Calculated properties

rev-vdW-DF2 run on tetradymite (Bi2Te2S) (R-3m) finished: atomic volume = 32 Å3/atom; vs observed: volume = 32.29 Å³/atom (diffraction)
mBEEF run on Ba5BiPO2 (Cm) finished: atomic volume = 33 Å3/atom
PET-OMat-S (machine-learned potential) run on AsMnSr (P4/nmm, tetragonal), external pressure of 4.5 GPa finished: atomic volume = 21 Å3/atom
GFN1-xTB (tight binding) run on MoNb2S2Se4 (P3m1, trigonal) (remark: doubtful: it relaxed to a cell whose proportions differ from the given one's by over 8%) finished: atomic volume = 18 Å3/atom
DFT (r2SCAN) run on AgCuF6 (R-3) finished: atomic volume = 13 Å3/atom
MACE-MPA-0 (machine-learned potential) run on MgHg5Se6 (R3) finished: atomic volume = 30 Å3/atom
DFT-LDA run on NaAuTe (P63/mmc) finished: atomic volume = 25 Å3/atom; vs observed: volume = 25.54 Å³/atom (diffraction)
DFT (r2SCAN) run on Al5As3Se3 (Pmm2, orthorhombic), external pressure of 1 GPa finished: atomic volume = 24 Å3/atom
DFT (r2SCAN) run on Bi2CaO6 (P-31m, trigonal) finished: atomic volume = 15 Å3/atom
PBE+U run on CaNi3O6Sr2 (Fmmm, orthorhombic) finished: atomic volume = 14 Å3/atom
DFT (r2SCAN) run on CdCu4S8Sn2Zn (C2, monoclinic) finished: atomic volume = 21 Å3/atom
SevenNet-l3i5 (machine-learned potential) run on lutetium(III) selenide (R-3, rhombohedral) finished: atomic volume = 28 Å3/atom
r2SCAN+rVV10 run on carbon dioxide (R-3c, rhombohedral), external pressure of 0.5 GPa finished: atomic volume = 13 Å3/atom; vs observed: CO2 (Pa-3) at ambient pressure: volume = 14.82 Å³/atom (150 K, diffraction)
SevenNet-0 (machine-learned potential) run on Y3CoGaS7 (P63) finished: atomic volume = 20 Å3/atom
MACE-MPA-0 (machine-learned potential) run on CeRu2Si2 (I4/mmm, tetragonal) finished: atomic volume = 17 Å3/atom; vs observed: volume = 17.15 Å³/atom (diffraction)
MACE-MPA-0 (machine-learned potential) run on Pb3SSeTe (C2/m, monoclinic) finished: atomic volume = 31 Å3/atom
DFT (PBEsol) run on AgAuZn4Zr2 (Amm2, orthorhombic) finished: atomic volume = 17 Å3/atom
MACE-MPA-0 (machine-learned potential) run on CuLa2MnSi4 (Amm2, orthorhombic) finished: atomic volume = 19 Å3/atom
DFT (PBEsol) run on hexagonal SrNiO3 (P63/mmc) finished: atomic volume = 12 Å3/atom
r2SCAN+rVV10 run on Ba2O6UZn (Fm-3m, cubic) finished: atomic volume = 15 Å3/atom
DFT (PBEsol) run on FePbSn (Ima2, orthorhombic) finished: atomic volume = 20 Å3/atom
DFT (r2SCAN) run on AlIr6Zr (P4/mmm, tetragonal), uniaxial strain ∥ [001]: -1% finished: atomic volume = 15 Å3/atom
DFT (r2SCAN) run on TiRuNi3Al3 (Amm2), -0.8% uniaxial strain along [100] finished: atomic volume = 13 Å3/atom
DFT (r2SCAN) run on Ni3PtY4 (I4/mmm, tetragonal) finished: atomic volume = 20 Å3/atom
DFT (PBEsol) run on AgNi2S4V (P-42m, tetragonal) finished: atomic volume = 20 Å3/atom
TPSS run on sodium hexafluoroaluminate (I4/mmm, tetragonal), external pressure of 15 GPa finished: atomic volume = 12 Å3/atom; vs observed: Na3AlF6 (P21/c) at ambient pressure: volume = 11.74 Å³/atom (diffraction)
SevenNet-l3i5 (machine-learned potential) run on dicobalt phosphide (I4/mmm, tetragonal) finished: atomic volume = 12 Å3/atom; vs observed: Co2P (Pnma): volume = 10.92 Å³/atom (diffraction)
PET-OMat-S (machine-learned potential) run on GeSiTe2Y4 (Cmmm, orthorhombic) finished: atomic volume = 27 Å3/atom
DFT (r2SCAN) run on Y4HfRh5 (P4/mmm) finished: atomic volume = 19 Å3/atom
DFT (PBEsol) run on HgTe3Zn2 (Cm, monoclinic), Cm ordering finished: atomic volume = 30 Å3/atom
DFT (r2SCAN) run on ordered AlAs0.375Sb0.625 (R3m, rhombohedral) finished: atomic volume = 27 Å3/atom
hybrid DFT (HSE06) run on Hf6P2TiZr (P4/mmm, tetragonal) finished: atomic volume = 23 Å3/atom